DFT results

According to PET-OMAD-S (machine-learned potential), Pb9Cd3Se4S2Te6 in C2/m has a polycrystalline transverse sound velocity of 1.558 km s⁻¹ and a Debye temperature derived from elastic moduli of 169.5 K.

According to WC, silicon (Si) has a polycrystalline longitudinal elastic wave velocity vl of 8.630 km s⁻¹, a polycrystalline transverse sound velocity of 5.110 km s⁻¹ and a Debye temperature derived from elastic moduli of 616.8 K. In the lab, it shows a longitudinal speed of sound of 8.97 km/s, a transverse speed of sound of 5.41 km/s and a Debye temperature of 625 K (diamond, mean value).

At the revPBE level, the (100) surface of ZrTiO4 in C2/m (6.1 Å film) shows an electron affinity χ of 3.93 eV.

According to PET-OMat-S+D3(BJ) (machine-learned potential), a 2D slab of In3Ga3Se2Te4 in Cm (1 layer thick) has a ΔEf of -0.27 eV/atom.

According to DFT-r2SCAN, a slab model of the (001) surface of aluminum nitride (AlN) (around 8 Å in thickness) has an electron affinity χ of 1.12 eV.

At the DFT-PBE level, Ti2HfCN2 in P-3m1 shows a D(E) averaged from about 0.4 eV below to about 0.4 eV above EF of 0.325 states/eV per atom.

According to DFT-PBE, a slab model of the (100) surface of titanium monosilicide (TiSi) (around 10 Å in thickness) has a work function of 2.98 eV.

According to DFT-PBEsol, CuSc (010) in Cmcm (t_film = 9.9 Å) has a surface formation energy of 1.29 J m-2.

According to DFT-PBEsol, a 2D slab of ZrSn2S6 has an ionisation energy of 6.59 eV.

At the PBE+D3(BJ) level, CuPt-ordered GaAlAs2 (11-20) (t_film = 4.1 Å) shows a calculated energy gap of 1.74 eV.

At the DFT-r2SCAN level, WCr2Si6 in C222 shows a directional harmonic mean hole mass ⟨1/mh*⟩⁻¹ of 0.759 m₀.

According to DFT-r2SCAN, C substituting for B (site 2 of 3) in ThTiB4 in Cmmm (3.12% C) has a unit cell dimension a of 7.561 angstrom, a unit-cell edge length b of 9.694 angstrom, a cell length c of 3.718 angstrom, an average bond length at the dopant site (3 nearest neighbors) of 1.879 angstrom and an atomic volume change ΔΩ/Ω0 of -0.653 %.

At the DFT-PBE level, MgZnSe2 in P63mc shows an elastic modulus C13 of 32.35 GPa, an elastic modulus C33 of 89.84 GPa, an elastic modulus C44 of 16.69 GPa, a Poisson's ratio (Voigt–Reuss–Hill average) of 0.327, a polycrystalline longitudinal elastic wave velocity vl of 4.343 km s⁻¹ and a polycrystalline transverse sound velocity of 2.203 km s⁻¹.

According to PBE+D3(BJ), a 2D slab of Ge2CO2 in I-4m2 (1 layer thick) (remark: doubtful) has a directional harmonic mean hole mass ⟨1/mh*⟩⁻¹ of 0.660 m₀.

According to DFT-PBEsol, the (100) surface of AlB2N3 in I-4m2 (5.4 Å film) has an ionisation energy of 5.62 eV.

At the SCAN level, the neutral point defect V(Si) in silicon carbide (SiC) in I-4m2 (+1% biaxial strain in the (001) plane, 32-atom supercell) shows a total magnetic moment per cell of 2.002 Bohr magnetons and a largest atomic spin magnetic moment of 0.158 Bohr magnetons.

According to DFT-HSE06, the (11-20) surface of Mg3ZnO4 in R-3m (7.5 Å film) has an ionisation energy of 5.62 eV.

According to DFT (LDA), a neutral Se-on-Pd antisite in orthorhombic PdSe2 in Pbca (24-atom cell, Pd-rich) (remark: doubtful: it includes the strain energy of another functional's geometry) has an E_form of 1.56 eV.

At the r2SCAN+D3(BJ) level, a 2D slab of yttrium monochloride (YCl) in R-3m (2-layer slab) shows a D(E) averaged from about 0.2 eV below to about 0.2 eV above EF of 1.801 states/eV per atom.

At the DFT-PBE level, ruthenium metal (Ru) in Fm-3m shows a volume per atom of 13.8 Å^3/atom. Experimentally, Ru (P63/mmc) has a volume of 13.57 Å³/atom (diffraction).

At the PBE0@PBE level, the (001) surface of AlTaO4 in C2/m (12.4 Å film) shows an electron affinity χ of 2.07 eV.

According to DFT-r2SCAN, the (001) surface of Li4NH in I41/a (9.8 Å film) has an electron affinity χ of 1.19 eV.

According to DFT-PBEsol, the neutral point defect H(i) in Na2Si2Se5 in Cmcm (36-atom supercell, referenced to the pure elements) has an E_form of 2.02 eV.

At the DFT-HSE06 level, PaS2 in Fm-3m shows a net spin moment of 0.33 μB per atom.

At the DFT-PBEsol level, CuAl3 in P4/mmm shows a D(E) averaged from about 0.4 eV below to about 0.4 eV above EF of 0.344 states/eV per atom.

According to HSEsol, AgBiS (010) in Pnma (t_film = 6.6 Å) has an ionisation energy of 5.30 eV.

At the DFT-PBEsol level, the (100) surface of BaHCl in P4/nmm (10.9 Å film) shows a surface formation energy of 0.49 J m-2.

According to vdW-DF-C09, the point defect Sc(Mo) in MoTaTe4 in P-6m2 (1 out of 4) (remark: doubtful: the cells may differ in a second way, such as a distortion that only some of them made, so their differences needn't come from the stated change) has a D(E) averaged from about 0.4 eV below to about 0.4 eV above EF of 0.711 states/eV per atom.

According to DFT-PBE, PtCoSi4 (11-20) in R-3m (t_film = 5.8 Å) has a work function of 4.96 eV.

According to DFT-r2SCAN, AlB2-type molybdenum diboride (10-11) (t_film = 10.2 Å) has a surface formation energy of 0.92 J m-2.

According to BLYP, WN in P63/mmc has a D(E) averaged from about 0.4 eV below to about 0.4 eV above EF of 0.350 states/eV per atom.

At the DFT-PBE level, Sb substituting for Te (next to 3 Mo) in WMoSe3Te in P3m1 (1 in 6) (remark: doubtful) shows a total magnetic moment per cell of 0.239 Bohr magnetons and a largest atomic spin magnetic moment of 0.051 Bohr magnetons.